Crystal  Space group  Theory  Result  experimental value
demicheleite-(Br) (BiBrS)  -  DFT-HSE06  calculated least direct gap 2.82 eV  BiBrS (Pnma): smallest direct gap = 2.25 eV (nanostructure, optical absorption)
lithium tantalum oxide (Li3TaO4)  #15  DFT-HSE06  calculated band gap 6.15 eV  Li3TaO4 (alloy, Fm-3m): band gap = 4.65 eV
Na6O8S2  #160  DFT-HSE06  calculated band gap 5.04 eV  -
cesium mercury cadmium phosphide (Cs3HgCd2P3)  #59  DFT-HSE06  calculated band gap 0.65 eV  -